[r2SCAN shifted to the HSE06 gap] NaScZrO4 (Pmc2_1): n(0) = 1.94, ion-clamped dielectric constant = 3.77, index of refraction at 589 nm = 1.98, long-wavelength birefringence = 0.081, optical anisotropy Δn (589 nm) = 0.085, Vd = 39
[r2SCAN+rVV10 shifted to the HSE06 gap] Cs2Sc2TeSe3 (P3m1): n(0) = 2.50, ion-clamped dielectric constant = 6.27, index of refraction at 589 nm = 2.85, long-wavelength birefringence = 0.144, optical anisotropy Δn (589 nm) = 0.361, direct absorption onset at α = 1 μm⁻¹ = 2.32 eV
[r2SCAN+rVV10 shifted to the HSE06 gap] RbBrCl2 (R-3m): n(0) = 1.93, ion-clamped dielectric constant = 3.72, index of refraction at 589 nm = 2.00, long-wavelength birefringence = 0.810, optical anisotropy Δn (589 nm) = 0.950, direct absorption onset at α = 1 μm⁻¹ = 3.82 eV
[r2SCAN+rVV10 shifted to the HSE06 gap] Ag2BeSnSe4 (I-42m): n(0) = 2.90, ion-clamped dielectric constant = 8.42, index of refraction at 589 nm = 2.65, long-wavelength birefringence = 0.099, optical anisotropy Δn (589 nm) = 0.736, direct absorption onset at α = 1 μm⁻¹ = 0.73 eV
[r2SCAN+rVV10 shifted to the HSE06 gap] C6H9N3S3 (P6_3/m): n(0) = 1.88, ion-clamped dielectric constant = 3.54, index of refraction at 589 nm = 1.94, long-wavelength birefringence = 0.389, optical anisotropy Δn (589 nm) = 0.446, Vd = 19
[r2SCAN shifted to the HSE06 gap] KCOF3 (P21/c): n(0) = 1.42, ion-clamped dielectric constant = 2.00, index of refraction at 589 nm = 1.42, long-wavelength birefringence = 0.030, optical anisotropy Δn (589 nm) = 0.032, Vd = 110
[r2SCAN shifted to the HSE06 gap] Li2Cu3(SeO3)2(SeO4)2 (C2/c): n(0) = 1.81, ion-clamped dielectric constant = 3.27, index of refraction at 589 nm = 1.84, long-wavelength birefringence = 0.139, optical anisotropy Δn (589 nm) = 0.157, Vd = 31
[r2SCAN shifted to the HSE06 gap] AcRhTeO6 (P312): n(0) = 2.03, ion-clamped dielectric constant = 4.10, index of refraction at 589 nm = 2.07, long-wavelength birefringence = 0.116, optical anisotropy Δn (589 nm) = 0.136, Vd = 28
[r2SCAN+rVV10 shifted to the HSE06 gap] Cs2HgTe2 (I4/mmm): n(0) = 2.01, ion-clamped dielectric constant = 4.04, index of refraction at 589 nm = 2.15, long-wavelength birefringence = 0.561, optical anisotropy Δn (589 nm) = 0.745, direct absorption onset at α = 1 μm⁻¹ = 2.96 eV
[r2SCAN shifted to the HSE06 gap] Ge3N4 (P31c): n(0) = 2.09, ion-clamped dielectric constant = 4.37, index of refraction at 589 nm = 2.14, long-wavelength birefringence = 0.007, optical anisotropy Δn (589 nm) = 0.008, Vd = 35; vs measured: Ge3N4 (Fd-3m): refractive index 2.4 (Brillouin scattering combined with laser ultrasonics)
[r2SCAN shifted to the HSE06 gap] Mg2InOsO6 (R3): n(0) = 2.15, ion-clamped dielectric constant = 4.61, index of refraction at 589 nm = 2.26, long-wavelength birefringence = 0.040, optical anisotropy Δn (589 nm) = 0.069, direct absorption onset at α = 1 μm⁻¹ = 2.76 eV
[r2SCAN shifted to the HSE06 gap] Lu3Y13O24 (P1): n(0) = 1.89, ion-clamped dielectric constant = 3.58, index of refraction at 589 nm = 1.92, long-wavelength birefringence = 0.001, optical anisotropy Δn (589 nm) = 0.001, Vd = 46
[r2SCAN+U+rVV10 shifted to the HSE06 gap] KNiAsCl6 (P312): n(0) = 1.93, ion-clamped dielectric constant = 3.74, index of refraction at 589 nm = 2.00, long-wavelength birefringence = 0.053, optical anisotropy Δn (589 nm) = 0.062, Vd = 19
[r2SCAN shifted to the HSE06 gap] Li2BaBe4O6 (P4/ncc): n(0) = 1.74, ion-clamped dielectric constant = 3.03, index of refraction at 589 nm = 1.76, long-wavelength birefringence = 0.011, optical anisotropy Δn (589 nm) = 0.011, Vd = 68
[r2SCAN+rVV10 shifted to the HSE06 gap] Na2LiInSb2 (Ibam): n(0) = 3.21, ion-clamped dielectric constant = 10.3, index of refraction at 589 nm = 4.39, long-wavelength birefringence = 0.289, optical anisotropy Δn (589 nm) = 0.989, direct absorption onset at α = 1 μm⁻¹ = 1.53 eV
[r2SCAN shifted to the HSE06 gap] AcCuTeO6 (P312): n(0) = 2.06, ion-clamped dielectric constant = 4.25, index of refraction at 589 nm = 2.18, long-wavelength birefringence = 0.128, optical anisotropy Δn (589 nm) = 0.192, Vd = 9.3
[r2SCAN shifted to the HSE06 gap with spin–orbit coupling] defect chalcopyrite HgGa2Te4: n(0) = 3.13, ion-clamped dielectric constant = 9.80, index of refraction at 589 nm = 3.90, long-wavelength birefringence = 0.029, optical anisotropy Δn (589 nm) = 0.082, direct absorption onset at α = 1 μm⁻¹ = 1.40 eV
[r2SCAN+rVV10 shifted to the HSE06 gap] IrBr2Cl6 (C2/c): n(0) = 2.39, ion-clamped dielectric constant = 5.73, index of refraction at 589 nm = 2.35, long-wavelength birefringence = 0.456, optical anisotropy Δn (589 nm) = 0.770, direct absorption onset at α = 1 μm⁻¹ = 0.98 eV
[r2SCAN+rVV10 shifted to the HSE06 gap] C30H28S2 (P-1): n(0) = 1.99, ion-clamped dielectric constant = 3.96, index of refraction at 589 nm = 2.23, long-wavelength birefringence = 0.865, optical anisotropy Δn (589 nm) = 1.348, direct absorption onset at α = 1 μm⁻¹ = 2.86 eV
[r2SCAN shifted to the HSE06 gap] CaRhF5 (C2/c): n(0) = 1.60, ion-clamped dielectric constant = 2.55, index of refraction at 589 nm = 1.63, long-wavelength birefringence = 0.079, optical anisotropy Δn (589 nm) = 0.115, Vd = 26
[r2SCAN shifted to the HSE06 gap] KSb(CO3)2 (C2/c): n(0) = 1.69, ion-clamped dielectric constant = 2.85, index of refraction at 589 nm = 1.72, long-wavelength birefringence = 0.104, optical anisotropy Δn (589 nm) = 0.108, Vd = 37
[r2SCAN+rVV10 shifted to the HSE06 gap] C7H15NO10Zn (P-1): n(0) = 1.66, ion-clamped dielectric constant = 2.75, index of refraction at 589 nm = 1.68, long-wavelength birefringence = 0.268, optical anisotropy Δn (589 nm) = 0.298, Vd = 33
[r2SCAN+U+rVV10 shifted to the HSE06 gap] FrMnCl3 (P6_3/mmc): n(0) = 1.76, ion-clamped dielectric constant = 3.08, index of refraction at 589 nm = 1.78, long-wavelength birefringence = 0.020, optical anisotropy Δn (589 nm) = 0.022, Vd = 44
[r2SCAN+rVV10 shifted to the HSE06 gap] C26H24Cl2CoN4O8 (P-1): n(0) = 1.71, ion-clamped dielectric constant = 2.92, index of refraction at 589 nm = 1.74, long-wavelength birefringence = 0.221, optical anisotropy Δn (589 nm) = 0.243, Vd = 27